Calculated properties

hybrid DFT (HSE06) gives Janus SnSSe (with +0.75% equibiaxial strain applied parallel to (0001)) a theoretical widest gap near the Fermi level of 1.429 eV and a theoretical gap between filled and empty levels of 1.429 eV. In the lab, SnSSe (alloy, P-3m1) shows a band gap of 1.59 eV (nanostructure, diffuse reflectance).

HSE03 predicts that Pb2SSe (space group R-3m) has a theoretical widest gap near the Fermi level of 0.589 eV and a theoretical gap between filled and empty levels of 0.589 eV. In experiments on PbS0.5Se0.5 (alloy, Fm-3m), the band gap is 0.33 eV (300 K).

r2SCAN+D3(BJ) predicts that ZnMgTe2 (space group R3m) has a theoretical widest gap near the Fermi level of 1.987 eV and a theoretical gap between filled and empty levels of 1.987 eV.

r2SCAN+rVV10 predicts that the point defect Fe_{Ti} (site 2 of 2) in Ti2SrBaO6 (space group R3m) (1 out of 8) (remark: doubtful) has a theoretical widest gap near the Fermi level of 0.526 eV. In experiments on Ba0.5Sr0.5TiO3 (alloy, Pm-3m), the optical gap is 3.05 eV (film, spin-coated at 5500 rpm on Si(100), annealed 850 C, reflectance Tauc plot).

B3LYP predicts that Al2AsSb (space group P1) has a theoretical widest gap near the Fermi level of 1.628 eV and a theoretical gap between filled and empty levels of 1.628 eV.

DFT (r2SCAN) predicts that AlGaSc2O6 (space group R3) has a theoretical widest gap near the Fermi level of 4.955 eV and a theoretical gap between filled and empty levels of 4.955 eV.

HSE06@PBE predicts that Zn3STe2 (space group P3m1) has a theoretical widest gap near the Fermi level of 1.115 eV and a theoretical gap between filled and empty levels of 1.115 eV.

DFT-PBE gives the point defect P_{O} (next to 2 Nb) in NbTaO5 (space group P2/m) (1 out of 20) a theoretical widest gap near the Fermi level of 0.260 eV and a theoretical gap between filled and empty levels of 0.260 eV.

DFT-PBE gives Hf substituting for In in InGa2AsSb2 (space group I-4m2) (1 in 5) a theoretical widest gap near the Fermi level of 0.200 eV and a theoretical gap between filled and empty levels of 0.000 eV.

PBEsol+U+D3 predicts that ZnCdMgO3 (space group P3m1) has a theoretical widest gap near the Fermi level of 0.250 eV and a theoretical gap between filled and empty levels of 0.250 eV.

hybrid DFT (HSE06) predicts that Si substituting for Ga (site 2 of 2) in Ga2AlP3 (space group P3m1) (12.5% Si) has a theoretical widest gap near the Fermi level of 1.885 eV and a theoretical gap between filled and empty levels of 0.000 eV.

DFT (r2SCAN) gives the point defect Fe_{Hf} in Hf2SrBaO6 (space group Cmmm) (dopant: Fe, 25%) (remark: doubtful) a theoretical widest gap near the Fermi level of 0.839 eV.

PBE+D3 predicts that 4H-SiC has a theoretical widest gap near the Fermi level of 2.229 eV and a theoretical gap between filled and empty levels of 2.229 eV. In experiments on it, the band gap is 3.26 eV (4H polytype).

DFT-PBEsol predicts that ZnMg2O3 (space group I4/mmm) (with +1.6% equibiaxial strain applied parallel to (001)) has a theoretical widest gap near the Fermi level of 2.336 eV and a theoretical gap between filled and empty levels of 2.336 eV.

PBE0 gives Al2ZnSe2Te2 (space group C2) a theoretical widest gap near the Fermi level of 2.981 eV and a theoretical gap between filled and empty levels of 2.981 eV.

DFT (LDA) predicts that Sb substituting for Cd in a sheet of CdCl2 (25% Sb) has a theoretical widest gap near the Fermi level of 1.943 eV and a theoretical gap between filled and empty levels of 0.281 eV.

HSE06@PBE predicts that the point defect V_{Se}^× in ZnSe (space group I-4m2) (32-atom simulation cell, -1% equibiaxial strain parallel to (001)) has a theoretical widest gap near the Fermi level of 2.256 eV and a theoretical gap between filled and empty levels of 2.256 eV. Experimentally, undoped ZnSe (F-43m) has a band gap of 2.7 eV (bulk).

DFT-PBE gives Sn2GeSiO8 (space group Cmm2) a theoretical widest gap near the Fermi level of 1.523 eV and a theoretical gap between filled and empty levels of 1.523 eV.

DFT-PBE gives Mg substituting for Ag (site 2 of 2) in Ag3Cu3N2 (space group P-4m2) (1 in 12) a theoretical widest gap near the Fermi level of 0.413 eV and a theoretical gap between filled and empty levels of 0.000 eV.

hybrid DFT (HSE06) predicts that the point defect Si_{Ge}^× in GeSi2N4 (space group P2_1/m) (supercell of 28 atoms) has a theoretical widest gap near the Fermi level of 5.330 eV and a theoretical gap between filled and empty levels of 5.330 eV.

DFT (r2SCAN) gives Cu substituting for Mg in antifluorite Mg2Ge (space group Fm-3m) (1 in 32) a theoretical widest gap near the Fermi level of 0.429 eV and a theoretical gap between filled and empty levels of 0.000 eV. Experiment gives undoped Mg2Ge (Fm-3m) a band gap of 0.53 eV (300 K, indirect).

PBE0 predicts that Ti3Si3N8 (space group P-6) has a theoretical widest gap near the Fermi level of 3.930 eV and a theoretical gap between filled and empty levels of 3.930 eV.

DFT-PBEsol predicts that I substituting for Se in zinc-blende MgSe (space group F-43m) (6.25% I) has a theoretical widest gap near the Fermi level of 2.384 eV and a theoretical gap between filled and empty levels of 0.000 eV. Experiment gives undoped MgSe (zinc blende, F-43m) a band gap of 4.05 eV (300 K).

DFT (LDA) gives tetragonal TiPbO3 a theoretical widest gap near the Fermi level of 1.820 eV and a theoretical gap between filled and empty levels of 1.820 eV.